Calculated properties

Compound, Symmetry, Case, Theory, Remark, Result, expt.
K₃NaTa₄O₁₂, Im-3m, "temperature: 300, grain: 20", r2SCAN, -, "highest principal lattice thermal conductivity (LTC) at room temperature from an r2SCAN phonon BTE calculation 6.53 W m⁻¹ K⁻¹; directionally averaged lattice thermal conductivity κl at room temperature for a monoisotopic composition (Peierls–Boltzmann equation, r2SCAN) 6.58 W m⁻¹ K⁻¹; four-phonon contribution to the total scattering rate of heat-carrying phonons at room temperature (BTE, r2SCAN) 24.0 %; Λ at κ_cum/κL = 0.5 (r2SCAN phonon BTE, 300 K) 3.8 nm; lattice thermal conductivity along the a axis at room temperature from the Boltzmann transport equation with r2SCAN 6.53 W m⁻¹ K⁻¹; κph(300 K) parallel to b from the Peierls–Boltzmann equation at the r²SCAN level 6.53 W m⁻¹ K⁻¹", -
ZrW₂N₄, Pbcn, -, HSE06, -, calculated minimum vertical gap between the valence and conduction bands 1.58 eV, -
Cu₂ZnGe₅P₈, C2, temperature: 300, Boltzmann equation in r2SCAN+rVV10, -, isotropically averaged lattice contribution to the thermal conductivity at room temperature (vdW-corrected r2SCAN) 36.7 W m⁻¹ K⁻¹; smallest eigenvalue of the κL tensor at room temperature (r2SCAN-BTE) 34.81 W m⁻¹ K⁻¹; ratio of largest to smallest principal lattice thermal conductivity at room temperature from the phonon Boltzmann equation at the r²SCAN level 1.09; mean fractional phonon linewidth at room temperature from r²SCAN Boltzmann transport calculations 0.61 %, -
LuAgMgTe3, R3m, -, r2SCAN's bands fitted to HSE06's (with spin-orbit coupling), -, bandgap of the input band structure (HSE06 with SOC) 1.34 eV, -
lanthanum arsenate (LaAsO₄), I4₁/amd, -, "a learned potential, quasi-harmonic to first order, on a structure that the potential relaxed and DFT didn't", -, axial thermal expansivity (1/c)(dc/dT) at room temperature from an ML potential 5.8 ×10⁻⁶ K⁻¹, -
Ta₉Ir₈AuGa₂Ge₇ (109), I-4m2, -, r2SCAN, may be polar, surface energy σ 2.2 J/m^2, -
Sc₆RhN₄, I4/mmm, -, r2SCAN, -, "electrical resistivity due to phonon scattering at room temperature in the direction of highest conductivity, calculated with r²SCAN 10.62 micro-ohm cm; r2SCAN electrical resistivity anisotropy ratio (max/min) 26.04; electrical resistivity due to phonon scattering at 77 K, calculated with Ziman's formula and the r2SCAN functional 1.21 micro-ohm cm; temperature coefficient of the phonon-limited resistivity at room temperature in r2SCAN 0.460 % per K; electron mean free time in the Drude model at room temperature 29.0 fs; unscreened plasma frequency ωp from the r²SCAN functional 3.29 eV", -
Ta7Nb11Te24, P2/m, -, rev-vdW-DF2, the magnetic order is undecided, highest magnetic moment on any atom 0.10 μB; saturation magnetic polarisation Js 0.01 T; modulus of the electron spin polarization P(EF) 3 %, -
Tl₂Ta₃NbO₁₁, C222₁, -, r2SCAN, -, ΔEf -2.7 eV/atom, -
NdAsO3, P21/m, -, the Bethe-Salpeter equation (on r2SCAN's bands), -, BSE binding energy of the lowest singlet exciton 0.403 eV; splitting between the lowest singlet and the lowest bright exciton 67 meV; energy difference ΔE between the first non-dark singlet state and the lowest singlet state 67 meV; singlet–triplet energy gap ΔEST 344.2 meV, -
franklinite (zinc ferrite), -, -, r2SCAN+U, without LO-TO splitting, highest Γ-point phonon frequency 662 1/cm, "highest zone-centre phonon = 647 cm⁻¹ (spinel, 300 K, Raman spectroscopy)"
CaN₄, Pnma, -, r2SCAN, -, incompressibility 58 GPa, -
TaNbZn₄Ga₂, P4/mmm, -, r2SCAN, -, ΔEf -0.3 eV/atom, -
SiBCP, R3m, temperature: 300, Boltzmann equation in r2SCAN, -, "directionally averaged lattice contribution to the thermal conductivity at room temperature (DFT, r2SCAN) 344.9 W m⁻¹ K⁻¹; smallest eigenvalue of the κL tensor at room temperature (r2SCAN-BTE) 286.10 W m⁻¹ K⁻¹; ratio of largest to smallest principal lattice thermal conductivity at room temperature from the phonon Boltzmann equation at the r²SCAN level 1.31; mean fractional phonon linewidth at room temperature from r²SCAN Boltzmann transport calculations 0.14 %; wave-like tunneling fraction of the lattice thermal conductivity at room temperature from the Boltzmann transport equation with r2SCAN 0.08 %", -
FeF3, Pm-3m, (100) surface, r2SCAN+U, -, surface energy σ 0.7 J/m^2, -
ScTiH₃, P4/nmm, -, r2SCAN, -, volume 9 Å³/atom, -